- RbErO2 (R-3m): r2SCAN+rVV10 ρ 7.21 g/cm³, energy relative to the most stable decomposition products -126 meV/atom
- CrCoAs (P-62m), no spin: r²SCAN calculated Eg 0.0 eV
- UIrIn (P-62m): r²SCAN ρ 14.13 g/cm³, energy relative to the most stable decomposition products -12 meV/atom, E_coh 5.56 eV/atom, density of states at the Fermi level 0.84 per eV per atom
- skippenite (Bi2TeSe2) (R-3m): r2SCAN+rVV10 ρ 7.55 g/cm³, energy relative to the most stable decomposition products 41 meV/atom, E_coh 2.95 eV/atom; vs experiment: density 7.94 g/cm³ (skippenite, calculated from X-ray cell)
- Li2RhH6 (Fm-3m): r²SCAN ρ 3.08 g/cm³, energy relative to the most stable decomposition products 227 meV/atom, E_coh 2.64 eV/atom, density of states at the Fermi level 0.26 per eV per atom
- BaFe2Te4 (I4/m): r2SCAN linear response, Monte Carlo T_N (linear response) 369 K
- orthorhombic GeS (Pnma): HSE06 calculated minimum direct energy gap 1.70 eV; vs experiment: smallest direct gap 1.59 eV (single crystal, 295 K, photoreflectance)
- N2S3Cl2 (P2_1): r2SCAN+D4 ρ 2.14 g/cm³, energy relative to the most stable decomposition products 330 meV/atom
- VReGe2As2 (P2_1/m): r²SCAN ρ 9.16 g/cm³, E_coh 4.49 eV/atom, density of states at the Fermi level 0.06 per eV per atom
- Cs2GeI6 (Fm-3m): r2SCAN+rVV10 total magnetic moment per atom 0.0 μB/atom
- CsSiI3 (R3m): r²SCAN r2SCAN-calculated ε_inf 7.91
- LuWO4Cl (P-1): r²SCAN total magnetic moment per atom 0.0 μB/atom
- IrBr3 (R-3): r2SCAN+D4 total magnetic moment per atom 0.0 μB/atom
- ZrNbAlC (P-3m1): r²SCAN total magnetic moment per atom 0.0 μB/atom
- Cs2LiAlF6 (Fm-3m): HSE06 enthalpy of formation -3.2 eV/atom
- KSmP2S6 (P21): PBE ρ 2.89 g/cm³, energy relative to the most stable decomposition products -19 meV/atom
- LuO(OH) (Pnma): r²SCAN total magnetic moment per atom 0.0 μB/atom
- Cs3NiO2(O2) (P-1): r2SCAN+U ρ 4.81 g/cm³, energy relative to the most stable decomposition products 34 meV/atom
- Sr2Cu2PdO4Cl2 (I4/mmm): r2SCAN+rVV10 modulus of rigidity 33 GPa, E-modulus 85 GPa
- zinc-blende MgSe (F-43m): r2SCAN+rVV10 volume per atom 26 Å3/atom
- Li3BO3 (R3m): PBE ρ 2.09 g/cm³, energy relative to the most stable decomposition products 28 meV/atom, E_coh 5.15 eV/atom
- Cr4Ru3Pt9 (I4/mmm): PBE ρ 16.17 g/cm³, energy relative to the most stable decomposition products 41 meV/atom, E_coh 5.59 eV/atom, density of states at the Fermi level 0.95 per eV per atom
- CsRh2NbO6 (C2/m): a learned potential, on a structure that the potential relaxed and DFT didn't MLIP-relaxed volume (no DFT relaxation) 16.70 Å3/atom, ΔEf with both energy and relaxation from an ML potential instead of DFT -1.721 eV/atom, MLIP energy above competing phases (MLIP-relaxed structure, no DFT relaxation) 80 meV/atom
- Bi4Mn2Fe2O11 (P1): r²SCAN enthalpy of formation -1.5 eV/atom
- BaZrSe3 (P-1): r2SCAN+rVV10 volume per atom 30 Å3/atom
- double perovskite Sr2CuTeO6: HSE06 calculated minimum direct energy gap 3.70 eV, ρ 6.12 g/cm³
- Na2HgO2 (I4/mmm): r²SCAN enthalpy of formation -1.2 eV/atom
- LiIrS2 (P-3m1): r2SCAN+rVV10 S Bader charge -0.70 e
- Mn2GaO4 (Cm): r²SCAN largest site-resolved magnetic moment 4.07 μ_B, magnetisation μ0M 0.00 T, E(lowest non-FM order) − E(FM) -41 meV per magnetic atom
- Rb2CuP3S9 (P2_1): HSEsol enthalpy of formation -0.6 eV/atom
- LiCoS2 (P-3m1): PBE calculated Eg 0.6 eV
- YAu2 (I4/mmm): r²SCAN total magnetic moment per atom 0.0 μB/atom